DFT-r2SCAN gives monoclinic Co1 Fe1 O5 V1 (#15) an E<sub>f</sub> of -1.92 eV per atom.
DFT-r2SCAN gives monoclinic Li3 O9 Ti4 (#12) a volume per atom of 9.9 Å³/atom.
r2SCAN+rVV10 predicts that tetragonal Au2 Pb1 S2 (#92) has an E<sub>f</sub> of -0.29 eV per atom.
r2SCAN+U gives triclinic Li1 Mn1 O12 Re3 (#1) a mass density of 3.72 g/cc and a decomposition energy (negative if stable) of 16 meV atom⁻¹.
DFT-r2SCAN predicts that tetragonal Ge2 Lu4 O1 (#139) has a volume per atom of 20.7 Å³/atom.
r2SCAN+rVV10 gives tetragonal Ac1 Bi2 Cl1 O4 (#123) a mass density of 8.48 g/cc, a decomposition energy (negative if stable) of -14 meV atom⁻¹ and a cohesive energy of 4.91 eV per atom.
DFT-r2SCAN gives C14 Laves phase NbFe2 (P63/mmc) a net magnetization of 1.48 μB per atom.
DFT-PBE predicts that γ-CsPbI<sub>3</sub> has a mass density of 4.94 g/cc, a decomposition energy (negative if stable) of -9 meV atom⁻¹ and a cohesive energy of 2.57 eV per atom.
HSEsol predicts that orthorhombic Al1 Mg2 Rb1 Se4 (#40) has a theoretical minimum direct band gap of 3.50 eV and a mass density of 3.48 g/cc.
DFT-r2SCAN gives NdCo2Ge2 (I4/mmm) (remark: 4f moments left out) a net magnetization of 0.00 μB per atom.
DFT-r2SCAN predicts that rhombohedral Ag3 I1 S1 (#146) has a volume per atom of 23.6 Å³/atom. As measured, Ag3 I1 S1 (R3) has a volume of 23.27 Å³/atom (diffraction).
r2SCAN+U gives Li3Mn2Ga3O8 (Pm) a volume per atom of 11.3 Å³/atom.
DFT-r2SCAN gives KCr2F6 (Fm-3m) a maximum magnetic moment on an individual atom of 2.86 Bohr magnetons, a magnetic polarization J of 0.65 T, an absolute spin polarisation at the Fermi level of 100 % and a min(E<sub>non</sub>-FM) − E<sub>FM</sub> of 12 meV per magnetic atom.
DFT-r2SCAN gives tetragonal Cu2 Gd1 Sn2 (#129) a theoretical energy band gap of 0.00 eV.
r2SCAN+U gives tetragonal Mg2 Mo1 O5 (#141) (spin-paired calculation) a mass density of 3.53 g/cc.
DFT-PBE predicts that antifluorite Rb<sub>2</sub>Te has a mass density of 3.12 g/cc, a decomposition energy (negative if stable) of -163 meV atom⁻¹ and a cohesive energy of 2.33 eV per atom. In experiments on Rb2Te (phase not stated), the density is 3.62 g/cm³ (pycnometric).